1. beta-zinc pyrovanadate, Ga atom occupying a vanadium lattice site: r2SCAN, against HSE06's band edges depth of the donor charge transition level from the CBM 2.49 eV, acceptor ionization energy 1.09 eV, ionization energy of the deepest defect level, measured from the nearer band edge 1.23 eV
2. Zr5S2 in C2/c, (311)-oriented surface: r2SCAN+rVV10 work function 3.4 eV
3. Ba16O15F in Im-3m: r2SCAN0 formation enthalpy -2.8 eV per atom
4. SrMg24Zn4Ni3O32 in I4/mmm: r2SCAN+U volume per atom 10 A^3/atom
5. InGaSe3 in P61: DFT (r2SCAN) G 17 GPa, Young's modulus 42 GPa
6. Ti2Ga5 in Cmcm: DFT (r2SCAN) formation enthalpy -0.4 eV per atom
7. Y2Zn16In in R3m, (01-11)-oriented surface: DFT (r2SCAN) surface energy σ 1.2 J/m2
8. Nb3AlC in Cmcm, (130)-oriented surface: DFT (r2SCAN) hydrogen adsorption energy calculated with the r²SCAN functional -1.351 eV
9. Hg4Cd6SnSe12 in P-42m: r2SCAN+rVV10 calculated density 6.40 g/cm^3, energy relative to competing phases 16 meV atom⁻¹, cohesive energy of the solid 2.55 eV per atom
10. KAg3Te2 in P-1: r2SCAN+rVV10 volume per atom 27 A^3/atom; vs measured: KAg3Te2 (C2/m): volume = 27.66 Å³/atom (diffraction)
11. Sc3PTe3 in P21/m: r2SCAN+rVV10 compression modulus 52 GPa
12. Na2MgBr4 in Cmmm, (201)-oriented surface: r2SCAN+rVV10 ΔE_ads(CO) with the XC functional of this run -0.397 eV, adsorbate bond length d(CO) 1.125 Å
13. Cd2Sn2As3N in C2: r2SCAN+rVV10 G 27 GPa, Young's modulus 73 GPa
14. Lu2IrAg in Fm-3m, (211) surface: r2SCAN+rVV10 surface energy σ 1.7 J/m2
15. Pd3Te2 in Cmcm, (110)-oriented surface: DFT (r2SCAN) work function 4.8 eV
16. Fe2Co5 in C2/m: DFT (r2SCAN) mean E_vac for a set of vacancies 1.77 eV
17. Nb3Sb in Pm-3n: r2SCAN, Reuss's bound at 300 K BR (300 K, r2SCAN) 175.4 GPa
18. TaNb4C4 in I4/m, Se interstitial defect: DFT (r2SCAN) (remark: with one C atom pushed out of its site, with the framework broken) E_bind (single Se interstitial) -1.63 eV
19. LuRh3C in Pm-3m: DFT (r2SCAN) calculated bandgap 0.0 eV
20. La2NiRh in Amm2: DFT (r2SCAN) calculated density 7.83 g/cm^3, energy relative to competing phases 9 meV atom⁻¹, DOS at the Fermi level 0.58 per eV per atom
21. CaAg2Te2 in P-3m1: hybrid DFT (HSE06) formation enthalpy -0.8 eV per atom
22. alpha-zinc aluminum sulfide, (311)-oriented surface: DFT (r2SCAN) surface energy σ 0.7 J/m2
23. YNiGe3 in Cmmm: DFT (r2SCAN) G 69 GPa, Young's modulus 170 GPa
24. Ca5Sb3 in P63/mcm: r2SCAN+rVV10 mean E_vac for a set of vacancies 1.23 eV
25. Ag16Hg7PdGe8S32 in P1: DFT (r2SCAN) formation enthalpy -0.3 eV per atom
26. Sb8Se3S9 in P-1: HSE06+D3 calculated bandgap 1.6 eV
27. ZnHfN2 in P3m1: r2SCANh calculated bandgap 3.3 eV
28. Sr23MgZr4O32 in Cm, spin polarisation off: DFT (r2SCAN) calculated bandgap 4.2 eV
29. La3Pt8Ga3 in C2/m, (100)-oriented surface: r2SCAN+rVV10 work function 3.2 eV
30. Hg2ZnS3 in Cmc21, interstitial Hg: a hydrogen-like model (on r2SCAN's band mass) (remark: a hydrogen-like estimate) DD-RSH-CAM donor transition level below the conduction band minimum 0.01 eV, deepest defect level from the nearest band edge (DD-RSH-CAM) 0.02 eV
31. MgIn2Se2S2 in R-3m: HSE06+D3 formation enthalpy -0.9 eV per atom
32. pseudobrookite-type trititanium pentaoxide: DFT (r2SCAN) calculated density 4.02 g/cm^3, energy relative to competing phases 5 meV atom⁻¹, DOS at the Fermi level 0.33 per eV per atom; vs measured: Ti3O5 (monoclinic, C2/m): density = 4.24 g/cm³ (theoretical density)